{"compound": "RhAuGa₃", "space_group": "#12", "method": "r2SCAN+D3(BJ)", "atomic volume [Å³ per atom]": 16.5}
{"compound": "LaAgGa₂Al", "space_group": "#119", "method": "MACE-MPA-0 (machine-learned potential)", "atomic volume [Å³ per atom]": 20.8}
{"compound": "BaSr₈Ca₄", "space_group": "#87", "method": "GGA-PBEsol", "atomic volume [Å³ per atom]": 48.8}
{"compound": "Co₃Cu₂Al₂", "space_group": "#160", "method": "r²SCAN", "atomic volume [Å³ per atom]": 12.2}
{"compound": "BaCaRh₆Ge₄", "space_group": "#191", "method": "PET-OMAD-S (machine-learned potential)", "atomic volume [Å³ per atom]": 17.3}
{"compound": "SrSiS3", "space_group": "Pm-3m", "method": "GGA-PBEsol", "atomic volume [Å³ per atom]": 19.7}
{"compound": "NaNiO₂ (sodium nickel oxide)", "space_group": "#14", "method": "GGA-PBEsol", "atomic volume [Å³ per atom]": 9.8, "lab value": "NaNiO2 (C2/m): volume 9.98 Å³/atom (diffraction)"}
{"compound": "Nb₇Ru", "space_group": "#139", "method": "GGA-PBEsol", "atomic volume [Å³ per atom]": 16.9}
{"compound": "low quartz (silica)", "method": "GGA-PBEsol", "atomic volume [Å³ per atom]": 12.9, "lab value": "volume 12.58 Å³/atom (diffraction)"}
{"compound": "Ni3AuSb8", "space_group": "R-3", "method": "r2SCAN+rVV10", "atomic volume [Å³ per atom]": 21.3}
{"compound": "Cu₂Ag₃Al₄", "space_group": "#42", "method": "PET-OMat-S (machine-learned potential)", "atomic volume [Å³ per atom]": 15.5}
{"compound": "Ca₂Mn₂P₂N", "space_group": "#12", "method": "MACE-MPA-0 (machine-learned potential)", "atomic volume [Å³ per atom]": 15.9}
{"compound": "CuAg₃O₄", "space_group": "#69", "method": "r²SCAN", "atomic volume [Å³ per atom]": 13.6}
{"compound": "BaCa2Al", "space_group": "P21/m", "method": "r²SCAN", "atomic volume [Å³ per atom]": 40.3}
{"compound": "BaCoS₂O₈", "space_group": "#12", "method": "r²SCAN", "atomic volume [Å³ per atom]": 13.8}
{"compound": "LaYAgAl", "space_group": "#216", "method": "PET-OMAD-S (machine-learned potential)", "atomic volume [Å³ per atom]": 24.9}
{"compound": "ScAl₂", "space_group": "#191", "method": "r²SCAN", "atomic volume [Å³ per atom]": 18.2}
{"compound": "Sr₂CaAl₇", "space_group": "#115", "method": "r²SCAN", "atomic volume [Å³ per atom]": 24.6}
{"compound": "Na₂SnCl₄", "space_group": "#65", "method": "DFT-LDA", "atomic volume [Å³ per atom]": 24.3}
{"compound": "Cr2HfVN4", "space_group": "R3m", "method": "GGA-PBEsol", "remark": "doubtful", "atomic volume [Å³ per atom]": 9.2}
{"compound": "Au₄Ag₃Sn₂", "space_group": "#12", "method": "MACE-MPA-0 (machine-learned potential)", "atomic volume [Å³ per atom]": 19.4}
{"compound": "Pd₃PtSe₈", "space_group": "#148", "method": "r²SCAN", "atomic volume [Å³ per atom]": 20.2}
{"compound": "L12-ordered CoPt₃", "method": "GGA-PBEsol", "atomic volume [Å³ per atom]": 14.1, "lab value": "volume 14.06 Å³/atom (diffraction)"}
{"compound": "NpSeO5", "space_group": "P21/m", "method": "rVV10", "atomic volume [Å³ per atom]": 15.2, "lab value": "volume 15.07 Å³/atom (296 K, diffraction)"}
{"compound": "Rh₂Co₃Ru", "space_group": "#2", "method": "GGA-PBEsol", "atomic volume [Å³ per atom]": 12.0}
{"compound": "Ti4Mo3", "space_group": "C2/m", "method": "EAM (force field)", "atomic volume [Å³ per atom]": 16.8}
{"compound": "Ga₂Al₃N₅", "space_group": "#139", "method": "optPBE-vdW", "atomic volume [Å³ per atom]": 9.0}
{"compound": "NiAu4", "space_group": "I4/m", "method": "GGA-PBEsol", "atomic volume [Å³ per atom]": 16.0}
{"compound": "Nb₂Pt", "space_group": "#129", "method": "HSE", "atomic volume [Å³ per atom]": 17.0}
{"compound": "Pb₂SSe", "space_group": "#69", "method": "PET-MAD-S 1.6 (machine-learned potential)", "atomic volume [Å³ per atom]": 28.1}
{"compound": "Pd5CuGa6", "space_group": "Cmmm", "method": "r²SCAN", "atomic volume [Å³ per atom]": 14.4}
{"compound": "Cu2ZnCl4", "space_group": "I-42m", "method": "r²SCAN", "atomic volume [Å³ per atom]": 21.5}